Simulation summary

crystal & space group & case & functional & remark & result & measured \\
\hline
NiCu2Si & I-4m2 & - & r2SCAN & - & electronic density of states near the Fermi level (within about 0.2 eV) 0.396 states/eV per atom; Fermi velocity averaged over the Fermi surface 7.382 10⁵ m/s & - \\
tetragonal Hf4 N5 Nb1 & I4/m & - & HSE06 & - & calculated energy gap 0.00 eV & - \\
orthorhombic Al3 As2 P1 & Cmc2_1 & - & r2SCAN & - & E_f -0.66 eV per atom & - \\
Sr2Pd3ZnAlGa3 & Cm & - & r2SCAN & - & electronic density of states near the Fermi level (within about 0.4 eV) 0.490 states/eV per atom; mixing enthalpy with respect to P-4m2 Sr2Pd3ZnGa4 and P-4m2 Sr2Pd3ZnAl4 -0.420 meV/atom & - \\
Mg4La2AuAg & Amm2 & Al substituting for Mg (next to 2 Ag, 1 Au, 5 La and 4 Mg), 1 in 16 & AM05 & doubtful: it includes the strain energy of another functional's geometry & substitutional energy -0.15 eV & - \\
rhombohedral Au1 Ba2 Ca1 & R3m & Ba_i⁰ center, relative to the pure elements, supercell of 28 atoms & r2SCAN & doubtful: the cell, or its vacuum, may be too small for this result & formation enthalpy 0.10 eV & - \\
orthorhombic YVO3 & - & (001) face, 5.2 Å thick layer & HSE06 & - & calculated energy gap 2.37 eV & bulk YVO3 (perovskite, Pnma): band gap = 1.7 eV (single crystal, RIXS at O K edge) \\
CaMg2CdTe3Se & Immm & - & PBEsol & - & atomic volume 26.4 Å^3/atom & - \\